Computed values

## KNa2P (#160)
PET-MAD-S 1.6 (machine-learned potential) results
cell volume per atom: 30.8 Å³ per atom

## Bi2O6Sr (#162), (10-10) biaxial strain, ε = +3%
HSE results
cell volume per atom: 16.5 Å³ per atom
experimental value: unstrained Bi2O6Sr (P-31m): volume = 15.77 Å³/atom (diffraction)

## GeMgRb2Te4 (#121)
MACE-MPA-0 (machine-learned potential) results
cell volume per atom: 37.8 Å³ per atom

## Ta2W2Ru (C2/m)
r²SCAN+SOC results
cell volume per atom: 16.2 Å³ per atom

## CuIr2Y2 (#71), -4.5% uniaxial deformation along [010]
MACE-MPA-0 (machine-learned potential) results
cell volume per atom: 19.8 Å³ per atom

## CrSc5 (#65)
GGA-PBEsol results
remark: not the ground state
cell volume per atom: 21.5 Å³ per atom

## CdMg2Te5Zn2 (#160)
PBEsol0 results
cell volume per atom: 31.1 Å³ per atom

## Co6Ge3TiZr2 (#71)
PET-OMat-S (machine-learned potential) results
cell volume per atom: 13.5 Å³ per atom

## SeSr3Te2 (#71)
GGA-PBEsol results
cell volume per atom: 33.9 Å³ per atom

## Co2Ta3W (#42), (001) biaxial strain, ε = -1.5%
HSE results
cell volume per atom: 14.7 Å³ per atom

## CuGeTiZn (#47)
r²SCAN results
cell volume per atom: 14.1 Å³ per atom

## Cu2PdSn4 (#166)
SevenNet-0 (machine-learned potential) results
cell volume per atom: 21.2 Å³ per atom

## MgNY3 (#221)
WC results
cell volume per atom: 22.6 Å³ per atom

## Pt2AgGa2 (P-3m1)
TM results
cell volume per atom: 16.9 Å³ per atom

## Al2LaPt3 (#191)
LDA results
cell volume per atom: 17.5 Å³ per atom

## Cs3Rb3H3BrCl2 (Cm)
r²SCAN+D3(BJ)-ATM results
cell volume per atom: 34.9 Å³ per atom

## BaCdO2 (P3121)
GGA-PBEsol results
cell volume per atom: 19.2 Å³ per atom
experimental value: BaCdO2 (Pnma): volume = 16.86 Å³/atom (diffraction)

## OSc3W (#221)
r²SCAN+D3(BJ) results
cell volume per atom: 16.3 Å³ per atom

## SrCaN2H (P-1)
GGA-PBEsol results
cell volume per atom: 15.7 Å³ per atom

## BiNbO4 (bismuth niobate) (#13)
r²SCAN results
cell volume per atom: 13.2 Å³ per atom
experimental value: BiNbO4 (P-1): volume = 13.55 Å³/atom (diffraction)

## W3MoSi8 (P4/mmm)
GGA-PBEsol results
cell volume per atom: 13.3 Å³ per atom

## C6Mo3Si2Ti (#156)
HSE results
cell volume per atom: 11.8 Å³ per atom

## HfSi (Cmcm)
r²SCAN results
cell volume per atom: 16.9 Å³ per atom
experimental value: HfSi (Pnma): volume = 16.97 Å³/atom (diffraction)

## AsRhTe (#198)
TM results
cell volume per atom: 19.4 Å³ per atom

## Al3CuPtTi (#25)
r²SCAN results
cell volume per atom: 16.9 Å³ per atom

## AlSnZr2 (#139)
GGA-PBEsol results
cell volume per atom: 20.1 Å³ per atom

## AsBaMg2P3Sr3 (#8)
r²SCAN results
cell volume per atom: 28.4 Å³ per atom

## CuAu-ordered AlAs2Ga (#115)
GGA-PBEsol results
cell volume per atom: 22.8 Å³ per atom

## CdLi3Rh2 (#65)
LDA results
cell volume per atom: 13.8 Å³ per atom

## Sc3Ni2Zn (P4/mmm)
optB88-vdW results
cell volume per atom: 16.6 Å³ per atom

## Sn2W (#140)
LDA results
cell volume per atom: 20.1 Å³ per atom

## CaY2O4 (Cmcm)
r²SCAN results
cell volume per atom: 14.1 Å³ per atom